1. orthorhombic germanium(II) sulfide: PBE0 calculated minimum direct band gap 2.36 eV [experimental value: smallest direct gap 1.6 eV (single crystal, room-temperature absorption)]